Simulation summary

Formula	Space group	Case	Functional	Remark	Result	measured
NaTl-type InLi	-	-	rev-vdW-DF2	-	mean atomic volume 20.1 A^3/atom	volume 19.53 Å³/atom (diffraction)
orthorhombic Th$_2$Cu$_3$K$_3$S$_7$	#63	-	vdW-DF2	-	formation energy -1.50 eV/atom	-
monoclinic FeK$_2$Ge$_3$Se$_8$	#4	using the r2SCAN-rVV10 relaxed structure	B3LYP	-	calculated band-gap energy 2.39 eV	band gap 1.95 eV (monoclinic)
monticellite (calcium magnesium orthosilicate)	#62	-	optB88-vdW	-	elastic stiffness constant C$_{33}$ 223 GPa; elastic stiffness constant C$_{44}$ 61.0 GPa; elastic stiffness constant C$_{66}$ 50.0 GPa	-
rock salt tantalum carbide	#225	using the r²SCAN-relaxed structure	RPA	-	formation energy -0.73 eV/atom	formation enthalpy -144.63 kJ/mol (298 K)
hexagonal Ni$_{12}$Yb$_2$P$_7$	#174	-	r²SCAN+D4	-	formation energy -0.80 eV/atom	-
rock salt barium selenide	#225	-	rev-vdW-DF2	-	bulk modulus K 39 GPa	bulk modulus 43 GPa (high-pressure x-ray diffraction)
pyrite-type nickel diselenide	-	-	AM05	-	calculated band-gap energy 0.00 eV	-
rock-salt SmTe	Fm-3m	4f electrons in the valence	RPBE	-	longitudinal sound velocity 3.04 km s⁻¹; S-wave velocity V$_S$ 1.84 km s⁻¹; Debye temperature 179 K	Debye temperature 151 K (NaCl type, 298 K, diffraction, X-ray Debye-Waller factors)
tetragonal PbLi$_2$GeS$_4$	#121	using the r²SCAN-relaxed structure	G0W0 from HSE06	-	calculated lowest direct bandgap 3.73 eV	-
D023 hafnium trialuminide	-	-	rev-vdW-DF2	-	formation energy -0.40 eV/atom	formation enthalpy -148 kJ/mol (give or take 0.021, at 300 K, by direct drop calorimetry)
alpha-bismuth triborate	-	-	rVV10	-	isotropic shear modulus 30.3 GPa; E (polycrystalline average) 75.2 GPa; isotropic transverse contraction ratio 0.242; elastic stiffness constant C$_{11}$ 220 GPa; elastic stiffness constant C$_{12}$ 64.6 GPa; elastic stiffness constant C$_{13}$ 67.9 GPa	-
iseite (Mo$_3$Mn$_2$O$_8$)	-	-	revPBE+D3	D3 may have made this false	cell parameter a 5.789 Å; lattice parameter c 10.134 Å	a = 5.8, c = 10.242 Å (293 K, diffraction)
alpha-nickel(II) sulfide	-	-	MS2	-	formation energy -0.47 eV/atom	formation enthalpy -92.8 kJ/mol (NiAs type, 298 K)
orthorhombic cesium thiocyanate	#62	-	vdW-DF3-opt2	-	isotropic shear modulus 5.69 GPa; E (polycrystalline average) 15.3 GPa; isotropic transverse contraction ratio 0.342; elastic stiffness constant C$_{11}$ 20.9 GPa; elastic stiffness constant C$_{12}$ 8.2 GPa; elastic stiffness constant C$_{13}$ 17.8 GPa	-
ZnAl2O4 spinel	Fd-3m	-	B3LYP	-	mean atomic volume 9.6 A^3/atom	volume 9.44 Å³/atom (diffraction)